First-principles data

r²SCAN+rVV10 gives FrKBr2 (R-3m) an average volume per atom of 41.8 Å3/atom.
r²SCAN+rVV10 gives ordered Cs0.5Rb0.5PbAs (P3m1, #156) an average volume per atom of 35.9 Å3/atom.
r²SCAN predicts that Nb4ZrS8 (P6_3/mmc, #194) has an average volume per atom of 19.3 Å3/atom.
r²SCAN gives CrBa3N4 (Pbca, #61) an average volume per atom of 19.9 Å3/atom.
r²SCAN predicts that RhRuTi2 (P4/mmm, #123) has an average volume per atom of 14.5 Å3/atom.
r²SCAN+U gives Mn3Cu3O8 (P4_32_12, #96) an average volume per atom of 10.2 Å3/atom.
r²SCAN+rVV10 predicts that RuHF6 (P-1, #2) has an average volume per atom of 11.6 Å3/atom.
r²SCAN gives Sr2Rh3PdGe4 (P-4m2) an average volume per atom of 19.0 Å3/atom.
r²SCAN gives Ir2InGa2 (P4/mbm) an average volume per atom of 15.9 Å3/atom.
r²SCAN+U+rVV10 gives C5H6MnN2O6 (P2_1/c, #14) an average volume per atom of 9.5 Å3/atom. As measured, C5H6MnN2O6 (P21/c) has a volume of 9.85 Å³/atom (293 K, diffraction).
r²SCAN+rVV10 gives Sr2Bi3 (Pnna) an average volume per atom of 35.0 Å3/atom. In the lab, Sr2Bi3 (Pnna) shows a volume of 35.03 Å³/atom (diffraction).
r²SCAN+rVV10 predicts that H3O4SF (Pnma, #62) has an average volume per atom of 9.8 Å3/atom.
r²SCAN predicts that Eu3Rh2H12 (P-3m1) has an average volume per atom of 11.0 Å3/atom.
r²SCAN predicts that CeMoN3 (Pnma) has an average volume per atom of 12.1 Å3/atom.
r²SCAN+rVV10 gives KBiGe2Cl8 (P-1) an average volume per atom of 29.4 Å3/atom.
r²SCAN predicts that Co5U (R-3m, #166) has an average volume per atom of 13.1 Å3/atom. In the lab, it shows a volume of 13.32 Å³/atom (diffraction).